First-principles data

Crystal  Symmetry  System  Theory  Remark  Result  observed
trigonal Te  P3121  +1% biaxial strain in the (0001) plane  HSE  doubtful: the step to a band edge, which was taken from another method's bands, may not hold here  computed band gap 0.42 eV  unstrained Te (hexagonal, P3121): band gap = 0.33 eV
La2CdSiO6  P4/mmm  -  optB88-vdW  doubtful: it includes the strain energy of another functional's geometry  ΔEf -2.84 eV per atom  -
orthorhombic HgSTe4  Pmmn  -  GGA-PBE  doubtful  mean density of states in a window of roughly ±0.4 eV centred on EF 0.532 states/eV per atom  -
CoAl2  Cmcm  on the lattice of TiAl2  GGA-PBEsol  -  nearest-neighbor distance averaged over all atoms 2.628 angstrom; average Co-site bond length (12 nearest neighbors) 2.880 angstrom  -
monoclinic Y4AsO4Cl  P2/m  -1% strain applied along the [010] axis  r²SCAN  -  energy difference ΔE with respect to the unstrained lattice 0.861 meV atom⁻¹; stress along the uniaxial loading direction (positive for tension) -1.498 GPa  -
monoclinic PbGe2SiS5  Cm  -  PBE0@PBE  -  computed band gap 1.85 eV  -
trigonal Lu2ScCd9 intermetallic  P-3m1  -  GGA-PBE  -  crystal density 8.436 g/cm3; nearest-neighbor distance averaged over all atoms 3.167 angstrom; lattice parameter a 6.387 angstrom; c 7.836 angstrom; average Cd-site bond length (12 nearest neighbors) 3.196 angstrom  -
Pb2Zn2Se3Te  Pm  -  vdW-DF  -  orientationally averaged effective hole mass (harmonic average) 0.987 m_e  -
rhombohedral Cs2HgS2O6  R-3m  -  revPBE  doubtful: it relaxed to a cell whose proportions differ from the given one's by over 8%  atomic volume 21.4 Å³/atom  -
delafossite AuAlO2  R-3m  -  PBEsol+U+D3  -  lowest optical-branch frequency at the BZ center (negative for an imaginary mode) 99.60 1/cm  -
Sr2TiSnO6  I4/m  -  PBE0  -  computed band gap 5.22 eV  -
tetragonal scandium niobium carbide ScNbC2  P4/mmm  -  r²SCAN  without LO-TO splitting  highest-frequency Γ mode without LO–TO splitting 623 1/cm  -
TaSe2  P63/mmc  at 2 GPa  r2SCAN+rVV10  -  mean density of states in a window of roughly ±0.2 eV centred on EF 0.764 states/eV per atom  -
gallium mononitride  -  +0.5% strain applied along the [11-20] axis  GW (G0W0 from PBE)  -  computed min. direct gap 3.009 eV  unstrained GaN (wurtzite, P63mc): band gap = 3.5 eV
Pt2Pd2GeSi3  Pm  +2% biaxial strain in the (001) plane  GGA-PBE  -  mean density of states in a window of roughly ±0.2 eV centred on EF 0.246 states/eV per atom; energy difference ΔE with respect to the unstrained lattice 8.037 meV atom⁻¹; direction-averaged in-plane stress σip (positive for tension) 4.033 GPa  -
BaSrRu2O6  Imm2  -  WC  -  magnetic moment per atom 0.29 Bohr magnetons per atom  -